Simulation summary

1. Ni₂AlGe (Fm-3m): PET-OMat-S (machine-learned potential) polycrystalline longitudinal elastic wave velocity v_l 5.239 km/s, transverse wave speed c_T in a polycrystalline solid 2.298 km/s, Debye temperature Θ_D from the average sound velocity 335.2 K
2. Sn₂GeSi₃N₈ (Pm), (001) plane strained biaxially by -2%: SevenNet-l3i5 (machine-learned potential) cell volume per atom 12.7 Å3/atom
3. GeHf₂O₆ (C2): DFT (PBE) cell volume per atom 21.2 Å3/atom
4. Co4Pd (Cmcm): SevenNet-l3i5 (machine-learned potential) bulk modulus 210 GPa
5. Na₄MnTe₂Cl₂ (I4/mmm): DFT (PBE) (remark: not the ground state) calculated density 3.247 g/cm³, average nearest-neighbour interatomic distance 2.762 Å, a-axis lattice constant 5.738 Å, c-axis lattice parameter 14.70 Å, ⟨d⟩ from the Mn site to its 6 NNs 3.027 Å
6. Ba₂ZrPbO₆ (Fm-3m): r2SCAN meta-GGA cell volume per atom 15.3 Å3/atom
7. AlAs (aluminium arsenide) (Pa-3): HSE06 hybrid DFT computed minimum direct energy gap 0.995 eV; vs measured: AlAs (F-43m): smallest direct gap 3.13 eV (Γ point)
8. alpha-quartz silicon(IV) oxide (P3₁21), (0001) plane strained biaxially by -1.5%: non-SCC DFTB (tight binding) cell volume per atom 11.9 Å3/atom; vs measured: unstrained SiO2 (P3221): volume 12.57 Å³/atom (diffraction)
9. LaAlGe (I41md), +1.5% uniaxial strain along [110], other dimensions held: DFT (PBEsol) near-Fermi-level density of states (DOS, window half-width ≈ 0.2 eV) 0.246 states/eV per atom
10. Li₆O₂ClBr (P4/mmm), (001) plane strained biaxially by +2%: DFT (PBEsol) electron effective mass m* 0.43 m₀
11. Ba2Zr2Se3Te3 (Amm2): PET-OMat-S (machine-learned potential) cell volume per atom 32.5 Å3/atom
12. hexagonal iron monogermanide: DFT (PBE) cell volume per atom 14.4 Å3/atom; vs measured: FeGe (P213): volume 12.89 Å³/atom (diffraction)